First-principles data

PBE+U run on orthorhombic Fe2GeO (Cmmm) (remark: doubtful: it relaxed to a cell whose proportions differ from the given one's by over 8%) finished: density of states within about 0.2 eV of the Fermi energy = 0.397 states/eV per atom, Fermi velocity averaged over the Fermi surface = 5.014 10⁵ m/s, spin polarization P close to the Fermi level = -13.70 %, largest local spin magnetic moment μ_spin = 3.496 μB
DFT (PBE) run on tetragonal SRO (I4/mcm), +2% uniaxial strain along [110] finished: density of states within about 0.2 eV of the Fermi energy = 0.466 states/eV per atom, spin polarization P close to the Fermi level = -34.02 %, largest local spin magnetic moment μ_spin = 1.299 μB, strain energy per atom = 3.315 meV atom⁻¹, uniaxial normal stress (compression negative) = 4.296 GPa; vs measured: unstrained SrRuO3 (Pnma): ordered moment 1.4 μB (for Ru, neutron powder diffraction)
DFT (PBEsol) run on trigonal Ga2NSb (P3m1), at 5 GPa finished: density of states within about 0.2 eV of the Fermi energy = 0.233 states/eV per atom, Fermi velocity averaged over the Fermi surface = 9.372 10⁵ m/s
r2SCAN meta-GGA run on AgAs3 (Pm-3m) finished: density of states within about 0.2 eV of the Fermi energy = 0.573 states/eV per atom
DFT (PBE) run on NiCu5 (C2/m), -0.75% biaxial strain in the (001) plane finished: density of states within about 0.2 eV of the Fermi energy = 0.409 states/eV per atom
DFT (PBE) run on monoclinic TiNb2TaC4 (P2/m), +4.5% uniaxial strain along [100] finished: density of states within about 0.2 eV of the Fermi energy = 0.358 states/eV per atom, strain energy per atom = 30.21 meV atom⁻¹, uniaxial normal stress (compression negative) = 19.49 GPa
DFT (PBEsol) run on Pd4GePb (P-6m2) finished: density of states within about 0.2 eV of the Fermi energy = 0.517 states/eV per atom
r2SCAN meta-GGA run on MoTiTe4 (P4/mmm), +1.5% biaxial strain in the (001) plane finished: density of states within about 0.2 eV of the Fermi energy = 0.507 states/eV per atom, spin polarization P close to the Fermi level = 35.37 %, largest local spin magnetic moment μ_spin = 1.883 μB
DFT-LDA run on tetragonal Pb2RuTaO6 (P4/mmm), +2% uniaxial strain along [001] finished: density of states within about 0.2 eV of the Fermi energy = 0.355 states/eV per atom, spin polarization P close to the Fermi level = -22.27 %, largest local spin magnetic moment μ_spin = 0.576 μB
DFT (PBEsol) run on tetragonal HfNbCN (P4/mmm), on the lattice of TiNbCN finished: density of states within about 0.2 eV of the Fermi energy = 0.304 states/eV per atom, Fermi velocity averaged over the Fermi surface = 8.956 10⁵ m/s
DFT-LDA run on trigonal TaMoS2Se2 (P3m1) finished: density of states within about 0.2 eV of the Fermi energy = 0.427 states/eV per atom
r2SCAN meta-GGA run on SnCdTeSe (P1), on the lattice of SnGeTeSe finished: density of states within about 0.2 eV of the Fermi energy = 0.180 states/eV per atom